First-principles data

Formula, Symmetry, System, Functional, Remark, Result, experimental value
Be5Fe, F-43m, -, DFT (LDA), -, magnetic moment 0.19 μB per atom, -
Hg2Zn4SeTe5, P3m1, -, DFT-HSE06, -, theoretical energy band gap 0.59 eV, -
ordered LiAl0.5Ga0.5SeTe, P1, -, DFT-PBEsol, -, theoretical smallest direct gap 0.631 eV, -
Ba4CuAuSi6, Fmm2, -, DFT-r2SCAN, -, atomic volume 25.8 Å^3/atom, -
Os4O5, Cmcm, -, r2SCAN+rVV10, -, formation energy from the elements -0.23 eV atom⁻¹, -
Cu4As6N12O, I-43m, under 9 GPa, PET-OMat-S (machine-learned potential), -, atomic volume 12.3 Å^3/atom, -
Y6In2CN, P4/mmm, -, LAK, doubtful: it includes the strain energy of another functional's geometry, formation energy from the elements -0.90 eV atom⁻¹, -
Zn3GaFeO6, R3m, -, PET-OMat-S (machine-learned potential), -, bulk modulus B0 147 GPa, -
Hg4Se3S, P-1, -, HSE12, -, optical transition energy (median) 5.441 eV, -
WCu3Al2, P63/mmc, -, optB88-vdW, -, mean density of states in a window of roughly ±0.4 eV centred on EF 0.460 states/eV per atom, -
Zr2Ni4GaSb, P-3m1, "[1-100] axis strained by +2%, remaining dimensions unchanged", DFT-HSE06, -, theoretical energy band gap 0.00 eV, -
CsInCl3, Pm-3m, -, optB86b-vdW, -, atomic volume 31.4 Å^3/atom, -
ZnIn3AsTe4, P1, ordered P1 structure with 50% unlike-atom pairs, DFT-PBEsol, -, atomic volume 31.8 Å^3/atom, -
Cs2BaF4, I4/mmm, -, DFT-PBEsol, doubtful, directionally averaged hole effective mass (harmonic mean) 3.457 m0, -
Nb3WFe2, P4/mmm, ferromagnetic (110) sheets with alternating magnetization, DFT-PBEsol, -, magnetic moment 0.00 μB per atom, -
YRh3B2, P6/mmm, -, v2-sregTM, -, mean density of states in a window of roughly ±0.2 eV centred on EF 0.406 states/eV per atom, -
Cu2CdHfSe4, Ama2, -, DFT-r2SCAN, -, ρ 6.176 g/cc; mean NN distance 2.432 Å; unit cell dimension a 8.236 Å; b lattice parameter 8.186 Å; c-axis length 11.71 Å, -
gray As, -, biaxially strained by -1.2% in the (0001) plane, rev-vdW-DF2, without LO-TO splitting, top zone-centre optical mode 241 1/cm, "unstrained As (R-3m): highest zone-centre phonon 255.7 cm⁻¹ (single crystal, Raman scattering at room temperature)"
YCu2BiO2Se2, Cmm2, under 5 GPa, DFT-PBEsol, -, atomic volume 15.5 Å^3/atom, -
MnFeSn, Pnma, biaxially strained by -2.4% in the (001) plane, DFT-PBEsol, -, unit cell dimension a 5.155 Å; b lattice parameter 4.061 Å; c-axis length 8.055 Å; ρ 9.040 g/cc; mean NN distance 2.572 Å; shortest Mn–neighbor distance in the first coordination shell 2.637 Å, -
Pt5Al, Cmmm, -, PET-OMat-S (machine-learned potential), -, G_VRH 61.43 GPa; VRH-averaged elastic modulus E 168.9 GPa; ν (Hill average) 0.375; longitudinal sound velocity vl (polycrystalline) 4.104 km/s; transverse sound velocity vt of the polycrystalline aggregate 1.838 km/s; θD from the mean sound velocity 248.9 K, -
Cr4Mn2CAs, P-3m1, -, PET-OMat-S (machine-learned potential), -, elastic stiffness constant C11 136.6 GPa; elastic stiffness constant C12 186.9 GPa; elastic stiffness constant C13 96.94 GPa; elastic stiffness constant C33 326.0 GPa; elastic stiffness constant C44 35.98 GPa, -
Fe2B, I4/mcm, under 1.5 GPa, DFT-PBEsol, -, unit cell dimension a 4.979 Å; c-axis length 4.148 Å; ρ 7.914 g/cc; mean NN distance 2.110 Å; shortest B–neighbor distance in the first coordination shell 2.074 Å; longest B–neighbour distance in the first coordination sphere 2.129 Å, "Fe2B (I4/mcm) at ambient pressure: a = 5.11 Å; Fe2B (tetragonal, I4/mcm) at ambient pressure: density 7.3 g/cm³"
Sr3SnS4, Pm-3m, -, DFT-PBEsol, -, lowest zone-centre optic mode frequency (negative when imaginary) -106.8 1/cm, -